crystal  symmetry  case  method  remark  calculated minimum vertical band gap [eV]  experiment
Al2CO  I-42d  (110) surface, 6.2 Å film  hybrid DFT (HSE06)  -  2.891  -
ZnBeS2  -  (010) slab, about 12 Å thick ({10-10} on the underlying hexagonal axes), with Te for the outermost S  MS-PBEl  -  1.667  -
AlInSbAs (11-20)  P3m1, no. 156  4.3 Å film  HISS  -  2.579  -
AgYSe2 (10-10)  P-3m1, no. 164  13.9 Å film  HISS  -  2.198  -
Cu2TeCl6  R-3  sheet, 2 layers  r²SCAN+D3(BJ)  -  1.733  -
AlIn4PSb4 (010)  Imm2, no. 44  11.2 Å film  HLE17  -  0.818  -
HgS (100)  Pmn21, no. 31  3.8 Å film  DFT-PBEsol  -  1.040  bulk HgS (P3121): band gap 2.0 eV (red form)
Al5P3Sb2 (100)  Imm2, no. 44  6.1 Å film  HISS  -  1.002  -
Zn2IrTa  I-4m2, no. 119  -  HSEsol  -  1.221  -
SrCa4O5  C2/m  (010) surface, 5.1 Å film  DFT (LDA)  -  1.463  -
SrHOCl (11-20)  P63mc, no. 186  10.3 Å film  DFT-PBEsol  -  4.332  -
WAlLaO6 (11-20)  P312, no. 149  10.1 Å film  hybrid DFT (HSE06)  -  4.376  -
BiCuO3  -  (100) slab, about 10 Å thick (on the ordered crystal's own axes), with As for the outermost Bi  HSE12  -  0.353  -
AlGa2P3 (100)  C2, no. 5  11.6 Å film  DFT (r2SCAN)  -  1.520  -
AlGaN2  -  (010) slab, about 8 Å thick  HSEsol  -  3.008  -
BiYO2I2  P4mm, no. 99  two-dimensional crystal, 2 layers  HSEsol  -  2.814  -
SiO2  -  (10-11) film, about 14 Å thick, with Se for the outermost O  hybrid DFT (HSE06)  -  2.523  -
Zn3MgSe3Te (11-20)  P3m1, no. 156  4.1 Å film  DFT (r2SCAN)  -  3.274  -
V2Ba2O7  C2/m, no. 12  -  hybrid DFT (HSE06)  -  5.160  V2Ba2O7 (P-1): band gap 3.09 eV (powder, UV-visible absorption edge)
Ca5SrSe6 (010)  C2/m, no. 12  6.3 Å film  HISS  -  2.179  -
SnGe2SeTe2 (010)  Cm, no. 8  8.4 Å film  HSE03  doubtful: the k-mesh, or the interpolation on it, may be too coarse  0.585  -
YRhBi2  P4/nmm  (100) surface, 6.8 Å film  hybrid DFT (HSE06)  doubtful  0.472  -
Rb2CaSn2Se4  C2/m  (010) surface, 8.3 Å film  HSE12  -  1.961  -
AlGeO3 (10-10)  P-31m, no. 162  4.2 Å film  hybrid DFT (HSE06)  -  4.336  -